TaP (tantalum monophosphide) (No. 109) (+0.8% biaxial strain in the (001) plane) was studied in Hartree-Fock+SOC, where its atomic volume equals 16.6 Å³/atom.
β-YDS (No. 12) (-1% biaxial strain in the (001) plane) was studied in HSE06+BSE, where its BSE refractive index at 589 nm equals 1.847. In the lab, unstrained Y2Si2O7 (phase not stated) shows a refractive index of 1.738 (at 589 nm, middle principal value).
Mg<sub>3</sub>BN<sub>3</sub> (magnesium boronitride) (No. 123) (at 16 GPa) was studied in DFT (r2SCAN), where its atomic volume equals 9.6 Å³/atom. Experimentally, Mg3BN3 (P63/mmc) at ambient pressure has a volume of 12.46 Å³/atom (diffraction).
Within vdW-DF, Ta2AlW6Ti3 (Imm2) is found to have a DOS within ~0.4 eV of E<sub>F</sub> of 0.933 states/eV per atom.
NbRhPtAg (No. 119) was studied in DFT (PBEsol), where its ρ × λ (directional average) equals 12.08 10⁻¹⁶ Ω m², its (ρλ)_ab equals 14.45 10⁻¹⁶ Ω m², its ρ<sub>0λ</sub> along c equals 9.095 10⁻¹⁶ Ω m², its Poisson's ratio from the Hill-averaged bulk and shear moduli equals 0.322, its isotropic aggregate V<sub>P</sub> equals 5.210 km s⁻¹ and its transverse elastic wave velocity in the polycrystal equals 2.671 km s⁻¹.
Within WC, Sr<sub>4</sub>Ag (No. 221) is found to have an atomic volume of 43.6 Å³/atom.
Within PET-OMAD-S (machine-learned potential), Sr4Zn2SbAsBi2 (Cm) (remark: without LO-TO splitting) is found to have a top zone-centre optical mode of 216 cm-1.
SbAlSe<sub>3</sub> (No. 160) was studied in optB86b-vdW, where its E<sub>f</sub> equals -0.53 eV per atom.
SrLiIn<sub>4</sub>Pd<sub>2</sub> (No. 71) was studied in DFT (PBEsol), where its theoretical bandgap equals 0.00 eV.
half-Heusler ZrIrSb was studied in DFT (PBEsol), where its stiffness matrix element C44 equals 77.74 GPa, its Poisson's ratio from the Hill-averaged bulk and shear moduli equals 0.304, its isotropic aggregate V<sub>P</sub> equals 4.941 km s⁻¹, its transverse elastic wave velocity in the polycrystal equals 2.624 km s⁻¹ and its θ<sub>D</sub>^el equals 317.7 K. Measurements on ZrIrSb (F-43m) find a longitudinal speed of sound of 4.479 km/s (polycrystal, 97% dense, 295 K, ultrasonic measurement), a transverse speed of sound of 2.486 km/s (polycrystal, 97% dense, 295 K, ultrasonic measurement) and a Debye temperature of 297 K (polycrystal, 97% dense, from elastic constants, from ultrasonic sound speeds).
CdZnSi2As4 (I-4) (-1% biaxial strain in the (100) plane) was studied in DFT (r2SCAN) (remark: without LO-TO splitting), where its top zone-centre optical mode equals 399 cm-1.
NiRhF<sub>6</sub> (No. 148) (+2.4% biaxial strain in the (0001) plane, other dimensions held) was studied in hybrid DFT (HSE06), where its largest atomic spin magnetic moment equals 1.793 μ_B.
Within DFT (r2SCAN), ScAlCO (P63mc) is found to have an E<sub>f</sub> of -1.98 eV per atom.
InAl5AsSb5 (P3m1) (at 6 GPa) was studied in hybrid DFT (HSE06), where its theoretical smallest direct gap equals 1.502 eV.
MgHgS<sub>2</sub> (No. 122) was studied in SCAN0, where its theoretical smallest direct gap equals 3.084 eV.
Within PET-MAD-S 1.6 (machine-learned potential), Nb2Pd (Fmmm) (+1% biaxial strain in the (100) plane) is found to have a lowest optical-branch frequency at the BZ center (negative for an imaginary mode) of 66.05 cm-1.
Within r²SCAN+SOC, Ag<sub>4</sub>Pt<sub>2</sub>GaGe (No. 187) is found to have an atomic volume of 17.5 Å³/atom.
L12 PtNi<sub>3</sub> (+1% biaxial strain in the (001) plane) was studied in DFT (PBEsol), where its lowest optical-branch frequency at the BZ center (negative for an imaginary mode) equals 153.7 cm-1.
Ag<sub>2</sub>Ga<sub>2</sub>SSe<sub>3</sub> (No. 5) was studied in hybrid DFT (HSE06), where its atomic volume equals 24.2 Å³/atom.
naquite (iron monosilicide) (+3% biaxial strain in the (001) plane, other dimensions held) was studied in PET-MAD-S 1.6 (machine-learned potential), where its strain energy equals 27.68 meV per atom and its mean biaxial stress (tension positive) equals 12.63 GPa.
Nb<sub>4</sub>AuZnC<sub>2</sub> (No. 187) was studied in optB88-vdW (remark: doubtful: it includes the strain energy of another functional's geometry), where its E<sub>f</sub> equals -0.43 eV per atom.
Within hybrid DFT (HSE06), Lu<sub>2</sub>Al<sub>2</sub>GaN<sub>5</sub> (No. 166) (-2.4% uniaxial strain along [1-100]) is found to have a theoretical bandgap of 2.10 eV.
Within DFT (PBEsol), Si5Ge (I-4m2) is found to have an E<sub>f</sub> of 0.01 eV per atom.
SiGe3S8 (I-42m) was studied in GLLB-SC, where its orientationally averaged effective hole mass (harmonic average) equals 1.796 m0.